Simulation summary

Task: estimate the r²SCAN result for Zn$_{4}$S$_{3}$Se [Pmm2] (remark: without LO-TO splitting).
Answer: top optical phonon 329 cm-1

Q: What does HSE give for TaCu$_{5}$ [P4/mmm] (remark: without LO-TO splitting)?
A: The top optical phonon is 233 cm-1.

Q: What does GFN1-xTB (tight binding) give for C [Fd$\bar{3}$m] (remark: without LO-TO splitting)?
A: The top optical phonon is 1320 cm-1.
When it is measured, the highest zone-centre phonon is 1331 cm⁻¹ (diamond, Raman).

Q: What does SevenNet-l3i5+D3(BJ) (machine-learned potential) give for SiSe$_{2}$ [Ibam] (remark: without LO-TO splitting)?
A: The top optical phonon is 494 cm-1.
In the lab, it shows a highest zone-centre phonon of 515 cm⁻¹ (bulk chain structure of edge-sharing tetrahedra, Raman).

Q: What does DFT-LDA give for RbBaSbCl$_{6}$ [P312] (remark: doubtful: it relaxed to a cell whose proportions differ from the given one's by over 8%; without LO-TO splitting)?
A: The top optical phonon is 248 cm-1.

Q: What does GGA-PBEsol give for wurtzite ZnS (+2.25% uniaxial strain along [1-100]) (remark: without LO-TO splitting)?
A: The top optical phonon is 335 cm-1.
In the lab, unstrained ZnS (F-43m) shows a highest zone-centre phonon of 278 cm⁻¹ (at 16 K, by Raman scattering).

Q: What does r²SCAN give for RbTaO$_{3}$ [Pm$\bar{3}$m] (remark: without LO-TO splitting)?
A: The top optical phonon is 487 cm-1.

Task: estimate the r²SCAN result for La$_{3}$O$_{4}$Br [P4/mmm] (remark: without LO-TO splitting).
Answer: top optical phonon 521 cm-1

Task: estimate the DFT-LDA result for In3As2P [I-4m2] (remark: without LO-TO splitting).
Answer: top optical phonon 305 cm-1

Task: estimate the GGA-PBEsol result for Ti2Sn [P63/mmc] (-3% biaxial strain in the (0001) plane) (remark: without LO-TO splitting).
Answer: top optical phonon 304 cm-1

Q: What does GAM give for wurtzite GaN [P6$_{3}$mc] (+3% biaxial strain in the (10-10) plane) (remark: without LO-TO splitting)?
A: The top optical phonon is 592 cm-1.
Experimentally, unstrained GaN (P63mc) has a highest zone-centre phonon of 692 cm⁻¹ (300 K, inelastic x-ray scattering).

Task: estimate the r2SCAN+rVV10 result for WHf$_{3}$Se$_{8}$ [P$\bar{6}$m2] (on the lattice of WHf3S8) (remark: without LO-TO splitting).
Answer: top optical phonon 283 cm-1

Task: estimate the PET-OMAD-S (machine-learned potential) result for Pb$_{4}$MgTeSe$_{4}$ [I4/m] (remark: without LO-TO splitting).
Answer: top optical phonon 165 cm-1

Task: estimate the PET-OMAD-S (machine-learned potential) result for Al$_{4}$N$_{3}$P [Pm] (+3% biaxial strain in the (001) plane) (remark: without LO-TO splitting).
Answer: top optical phonon 679 cm-1

Task: estimate the GGA-PBEsol result for SrIr$_{2}$P$_{2}$ [P3$_{2}$21] (remark: without LO-TO splitting).
Answer: top optical phonon 500 cm-1

Task: estimate the PBEsol+D3 result for HgSiF$_{6}$ [R$\bar{3}$] (on the lattice of HgGeF6) (remark: without LO-TO splitting).
Answer: top optical phonon 687 cm-1